Simulation summary

AlCr4GeC2 [P-6m2] by PET-OMat-S (machine-learned potential) (remark: without LO-TO splitting) → highest optical phonon frequency at Γ 652 cm⁻¹
CsCuZrN2 [P-4m2] by PET-MAD-S 1.6 (machine-learned potential) → volume per atom 19.9 Å3/atom
HfTi2N2O [I4mm], -4.5% biaxial strain in the (001) plane by LDA → volume per atom 9.4 Å3/atom
HfTe2 [P-3m1] by r2SCAN → density of states within about 0.2 eV of the Fermi energy 0.222 states/eV per atom, average vF 4.734 10⁵ m/s
ScIn7N8 [C2/m] by PET-OMat-S (machine-learned potential) → bulk modulus K 153 GPa
VTaO5 [Pm], P = 1.5 GPa by PBE → calculated lowest direct bandgap 1.429 eV
ScNa2Te2F [Cmmm] by SevenNet-0 (machine-learned potential) → volume per atom 26.2 Å3/atom
NiCO3 [R-3c] by CHGNet 0.3.0 (machine-learned potential) → volume per atom 9.4 Å3/atom; vs measured: volume 9.05 Å³/atom (diffraction)
ordered Sc0.5Ga0.5N [P3m1], P = 3 GPa by LDA → calculated bandgap 2.13 eV
W3Mo5 [Cmm2], +3.6% uniaxial strain along [100] by r2SCAN → length of lattice vector a 3.274 Å, cell parameter along the b axis 4.435 Å, c-axis length 17.71 Å, ρ 13.32 g/cc, average nearest-neighbor distance 2.752 Å, shortest W nearest-neighbour distance 2.752 Å
CoIn2Li3O6 [C2/m] by r2SCAN (remark: doubtful) → directional harmonic mean hole mass ⟨1/mh*⟩⁻¹ 5.376 mₑ
Pb2Cu2Th [P4/nmm] by PBEsol → density of states within about 0.2 eV of the Fermi energy 0.333 states/eV per atom
Sc2InGaO6 [Cm], +0.75% uniaxial strain along [010] by PBE → ΔE vs. the undeformed cell 0.390 meV/atom, applied uniaxial stress (σ > 0 for tension) 1.371 GPa
ordered Sn0.5Ge0.5Se2 [P-3m1] by PBE+D3(BJ) → volume per atom 23.4 Å3/atom
Li5AuCl6 [R3], [0001] axis strained uniaxially by +1.2% by PBE → average electron effective mass 0.60 mₑ
indium monophosphide [R-3m] by LDA → bulk modulus K 65 GPa; vs measured: InP (F-43m): bulk modulus 71 GPa (from measured elastic constants)